Computed values

Calculations on barium trisulfide (space group No. 113) with SCAN yield a calculated minimum vertical band gap of 1.755 eV. Experimentally, BaS3 (P-421m) has an optical gap of 2.6 eV (give or take 0.1, at room temperature, from a Tauc plot of transmittance, on a polycrystalline film).
Calculations on ordered Ga0.5Al1.5O3 (space group No. 148) with MACE-MPA-0+D3(BJ) (machine-learned potential) yield a Hill-averaged shear modulus GH of 110.2 GPa, a Young's modulus (Voigt–Reuss–Hill average) of 276.5 GPa, an elastic modulus C11 of 439.1 GPa, an elastic modulus C12 of 138.0 GPa, an elastic modulus C13 of 74.71 GPa and an elastic modulus C33 of 287.9 GPa.
Calculations on ordered In0.25Ga0.75Te (space group No. 156) with PBE+D3(BJ) (remark: doubtful: the gap is so narrow that the bands may be crossed or inverted) yield a calculated minimum vertical band gap of 0.370 eV.
With PBE+D3(BJ), we obtain for 1T-titanium diselenide a cell volume per atom of 21 Å³/atom. Measurements on TiSe2 (P-3m1) find a volume of 21.60 Å³/atom (diffraction).
Calculations on CsCl-type SiRu (under 3 GPa pressure) with DFT-PBEsol yield a calculated electronic band gap of 0.0 eV. Experiment gives SiRu (P213) at ambient pressure a band gap of 0.31 eV (activated resistivity).
With PET-OMat-S (machine-learned potential), we obtain for LaAgO2 (space group No. 187) (-1.5% equibiaxial strain in (0001)) a strain energy Es of 3.356 meV atom⁻¹ and a mean in-plane stress σ∥ (positive = tensile) of -1.982 GPa.
Calculations on Li2AgMnO3 (space group No. 136) with PBE+U yield a maximum local spin moment of 3.710 μ_B.
With DFT-PBE, we obtain for WTiSi2 (space group No. 26) a N(E) within ~0.2 eV of EF of 0.715 states/eV per atom.
With revPBE, we obtain for NaTiNI (space group No. 160) a magnetic moment of 0.2 μB/atom.
Calculations on Ba2VTaO6 (space group P4/mmm) with DFT-r2SCAN yield a magnetic moment of 0.2 μB/atom.
Calculations on GaAlNP (space group P3m1) with PET-OMat-S (machine-learned potential) yield a ΔEf of -0.5 eV per atom.
With GFN1-xTB (tight binding), we obtain for Ge3C (space group No. 186) an elastic modulus C44 of 36.30 GPa.
Calculations on ordered Ge0.5Si0.5O2 (space group No. 109) with DFT (LDA) yield a cell volume per atom of 8 Å³/atom.
Calculations on Sn2SiGeO8 (space group Pmmn) with DFT-r2SCAN yield an electron effective mass of 0.26 m0.
With DFT-r2SCAN, we obtain for a two-dimensional crystal of MoReS4 a N(E) within ~0.2 eV of EF of 0.517 states/eV per atom.
With DFT-PBEsol, we obtain for cesium magnesium bromide (space group No. 194) (cell parameters taken from CsCdBr3) an electron effective mass of 0.31 m0.